Calculated properties

Q: What does optB86b-vdW give for a sheet of Bi3SbTe6 (+2% uniaxial strain along a shortest lattice vector)?
A: The theoretical minimum vertical band gap is 1.110 eV.

Q: What does hybrid DFT (HSE06) give for quartz (SiO2) [No. 154]?
A: The theoretical minimum vertical band gap is 8.316 eV.
As measured, SiO2 (P42/mnm) has an optical gap of 8.75 eV (single crystal, 290 K, optical absorption threshold).